First-principles data

Task: estimate the r2SCAN result for Ti3GaAlC2 (P3m1).
Answer: heat of formation -0.73 eV per atom

Q: What does r2SCAN give for hexagonal Re3Pd (P63/mmc) (nonmagnetic calculation)?
A: The average volume per atom is 14.6 Å³ per atom.

Task: estimate the r2SCAN+rVV10 result for monoclinic Cs2SnGeS4 (P21/c).
Answer: heat of formation -0.94 eV per atom

Task: estimate the RPBE result for the (110) surface of CoRhGe2 (Pmc21).
Answer: RPBE-calculated hydrogen adsorption energy ΔE_H* -0.22 eV, RPBE-calculated sulfur adsorption energy ΔE_S* -0.74 eV and RPBE adsorption energy difference E_ads(H) − E_ads(S) 0.52 eV

Task: estimate the r2SCAN result for YCoC (P42/mmc).
Answer: largest atomic magnetic moment 1.38 μB, magnetization 0.00 T, magnitude of the spin polarisation P at the Fermi energy 0.00 % and energy of the lowest non-ferromagnetic order relative to the ferromagnetic state -67 meV per magnetic atom

Q: What does PBE0 give for α-aluminium oxide (R-3c)?
A: The calculated smallest direct gap is 8.90 eV, the density ρ is 4.00 g/cc and the decomposition energy (negative if stable) is -347 meV per atom.
Experimentally, Al2O3 (R-3c) has a band gap of 8.7 eV (α, single crystal) and a density of 4 g/cm³ (corundum, ruby).

Q: What does PBEsol give for double perovskite lanthanum magnesium titanate?
A: The average volume per atom is 12.1 Å³ per atom.
In experiments on it, the volume is 12.10 Å³/atom (diffraction).

Task: estimate the r2SCAN result for hexagonal MgW2CN2 (P63/mmc).
Answer: density ρ 12.04 g/cc, decomposition energy (negative if stable) 0 meV per atom, cohesion energy 6.58 eV per atom and Fermi-level density of states 0.05 per eV per atom

Task: estimate the r2SCAN result for Ta3Ag (C2/m).
Answer: magnetic moment per atom 0.00 μ_B/atom

Q: What does r2SCAN give for hexagonal MoRu7 (P-6m2)?
A: The modulus of rigidity is 197 GPa and the elastic modulus (E) is 493 GPa.

Q: What does a hybrid's calculation of manganese's light (HSE06 ΔSCF on r2SCAN+U's structure, scaled to measurement) give for monoclinic SrCaLaTaO6 (P21)?
A: The Mn²⁺ emission energy is 1.96 eV.

Task: estimate the r2SCAN result for CsYSeS (P21/m).
Answer: density ρ 4.48 g/cc, decomposition energy (negative if stable) 3 meV per atom and cohesion energy 4.66 eV per atom

Q: What does r2SCAN+U give for monoclinic Sr9Fe5WO21 (C2/m)?
A: The density ρ is 5.69 g/cc, the decomposition energy (negative if stable) is 8 meV per atom and the Fermi-level density of states is 0.11 per eV per atom.

Q: What does r2SCAN give for the (221) facet of orthorhombic Ca4Ga6O12(O2) (Cmc21)?
A: The γ_surf is 1.23 J/m2.

Task: estimate the r2SCAN result for the (11-20) facet of rhombohedral K6BaTh6F30 (R-3).
Answer: ionization potential 2.39 eV

Q: What does r2SCAN give for Mg4HfRu6As6 (Im-3m)?
A: The average volume per atom is 16.4 Å³ per atom.